Calculated properties

According to HSE, orthorhombic Ag3Ca2 in Immm (with the lattice vectors of Ca2Pd3) has a calculated Eg of 0.00 eV.
At the OFR2 level, NbRhAu in I4mm shows an electronic DOS in a window of about ±0.2 eV centered on the Fermi energy of 0.620 states/eV per atom and an average vF of 3.569 10⁵ m/s.
According to BEEF-vdW, ZrTiZn4 in F-43m (+2.25% biaxial strain in the (001) plane) has an electronic DOS in a window of about ±0.2 eV centered on the Fermi energy of 0.573 states/eV per atom, a near-EF spin polarization of -2.15 %, a largest local magnetic moment (spin contribution) of 1.184 μ_B, a strain energy per atom of 8.917 meV/atom and a mean in-plane stress σ∥ (positive = tensile) of 3.936 GPa.
At the OFR2 level, orthorhombic PtMo2Ti in Ama2 shows an electronic DOS in a window of about ±0.2 eV centered on the Fermi energy of 0.973 states/eV per atom.
According to r²SCAN, SrCr2F6 in P-31m has a cell volume per atom of 14.9 Å³ per atom.
According to HSE12s, tetragonal Bi2GaAu3 in I4/mmm (with the lattice vectors of Au3SnBi2) has a calculated Eg of 0.00 eV.
At the GGA-PBEsol level, orthorhombic RhMn in Pmma (remark: not the ground state; doubtful) shows a volumetric mass density of 10.98 g/cm³, an average nearest-neighbor distance ⟨dNN⟩ of 2.491 Å, a unit-cell edge length a of 4.078 Å, a b lattice parameter of 2.593 Å, a c lattice constant of 4.515 Å and an average nearest-neighbor distance at the 12-coordinate Mn site of 2.556 Å.
At the MACE-MPA-0 (machine-learned potential) level, orthorhombic ordered K0.6Li0.4I in Imm2 shows a B0 of 11 GPa.
At the optB86b-vdW level, rhombohedral Al2In3P4Sb in R3m ((0001) biaxial strain, ε∥ = +4.5%, ε⊥ = 0) shows an electronic DOS in a window of about ±0.2 eV centered on the Fermi energy of 0.035 states/eV per atom.
At the optB88-vdW level, tetragonal Mo3V4Zr in P4/mmm shows an electronic DOS in a window of about ±0.2 eV centered on the Fermi energy of 1.239 states/eV per atom.
At the r²SCAN level, trigonal GaBNP in P3m1 shows a formation energy from the elements of -0.13 eV atom⁻¹.
At the SevenNet-0 (machine-learned potential) level, tetragonal Mn4MgSe2Te3 in I-4m2 shows a cell volume per atom of 29.9 Å³ per atom.
At the TASK level, hexagonal zinc telluride in P63mc (+2.4% (0001) biaxial strain) shows a calculated minimum vertical band gap of 2.289 eV. Experimentally, ZnTe (P63mc) has a band gap of 2.3 eV (nanostructure, micro-photoluminescence of single nanowires at room temperature).
According to SevenNet-l3i5 (machine-learned potential), trigonal MnTiBa2Se6 in P-3m1 (+1.5% (0001) biaxial strain) (remark: not the ground state; without LO-TO splitting) has a highest phonon wavenumber at q = 0 (without LO–TO splitting) of 262 cm-1.
At the HSE level, tetragonal Ga2ZnMgBa in I-4m2 (ε = +2% along [110], all other strain components zero) shows a calculated Eg of 0.00 eV.
At the PBEsol+U level, tetragonal Ag2GdSi2 in I4/mmm shows a calculated Eg of 0.00 eV.
At the GGA-PBEsol level, monoclinic HfSe2 (hafnium diselenide) in P21/c (remark: without LO-TO splitting) shows a highest phonon wavenumber at q = 0 (without LO–TO splitting) of 242 cm-1.
According to DD-r2SCANH, rhombohedral Zn3CaBa2O3S3 in R3 ((0001) biaxial strain, ε∥ = -4.5%, ε⊥ = 0) has a calculated Eg of 4.99 eV.
At the PET-OMAD-S (machine-learned potential) level, GaAlP2 in I-42d shows a ΔE (vs. P-4m2 phase) of -0.03 meV/atom.
According to GGA-PBEsol, orthorhombic AuAgLu2Ba2Se2Te4 in Amm2 has a formation energy from the elements of -1.30 eV atom⁻¹.
According to GGA-PBEsol, CaAg4Sb2 in R-3m has a B0 of 65 GPa.
According to r²SCAN, monoclinic CuMo in P21/m has an electronic DOS in a window of about ±0.2 eV centered on the Fermi energy of 0.505 states/eV per atom, an average vF of 4.764 10⁵ m/s, a ħω_p (directional average) of 5.654 eV and an orientationally averaged ρλ figure of merit of 9.357 10⁻¹⁶ Ω m².
According to HSE, NiCuIn4 in P4/mmm has an electronic DOS in a window of about ±0.2 eV centered on the Fermi energy of 0.296 states/eV per atom.
According to N12, MgZn4O5 in I4/m has a harmonic average of the effective mass of holes over crystal directions of 0.999 m_e.
At the GGA-PBEsol level, Al4BAs5 in R3m shows a formation energy from the elements of -0.22 eV atom⁻¹.
According to optB88-vdW, SrCaMgP2 in Cmc21 has a cell volume per atom of 24.8 Å³ per atom.
At the GGA-PBEsol level, trigonal WGa2Ba3O9 in P-3m1 shows a cell volume per atom of 12.7 Å³ per atom.
At the HSE level, TaNi in P4/mmm (on the lattice of TaPt) shows a calculated Eg of 0.00 eV.
According to r2SCAN+SOC, ZrAuCu4 in F-43m has an electronic DOS in a window of about ±0.2 eV centered on the Fermi energy of 0.532 states/eV per atom.
At the non-SCC DFTB (tight binding) level, beta-cristobalite silicon dioxide in I-42d (uniaxial strain ∥ [110]: +1%) shows a cell volume per atom of 14.2 Å³ per atom. Measurements on unstrained SiO2 (P3221) find a volume of 12.55 Å³/atom (diffraction).
At the HSE level, monoclinic AlGaInSb3 in Cc shows a calculated Eg of 1.00 eV.
According to r2SCAN+rVV10, tetragonal Al5CoSc in P4/mmm has an electronic DOS in a window of about ±0.2 eV centered on the Fermi energy of 0.297 states/eV per atom.